{"formula": "SmLaSb2Te2", "sg": "P4mm", "case": "under biaxial strain of -0.75% in the (100) plane", "xc": "DFT-PBEsol", "volume per atom [Å³ per atom]": 29.0}
{"formula": "GaB5N5P", "sg": "Amm2", "xc": "PBE+D3", "remark": "doubtful", "reciprocal of the direction-averaged inverse hole effective mass [m_e]": 0.438}
{"formula": "Rb2CuNi3F12", "sg": "R-3m", "xc": "PBE+U", "volume per atom [Å³ per atom]": 14.9}
{"formula": "BaGa2As2", "sg": "P21/c", "case": "under biaxial strain of +2.4% in the (001) plane", "xc": "DFT-PBE", "a [angstrom]": 7.808, "unit cell dimension b [angstrom]": 10.36, "lattice parameter c [angstrom]": 7.592, "density [g/cm3]": 5.149, "mean NN distance [angstrom]": 2.713, "shortest As–neighbor distance in the first coordination shell [angstrom]": 2.554, "measured": "BaGa2As2 (P21/c): a = 7.495 Å (single crystal, single-crystal X-ray diffraction, on the paper's own axes); unstrained BaGa2As2 (phase not stated): density = 5.53 g/cm³ (200 K, calculated from X-ray cell)"}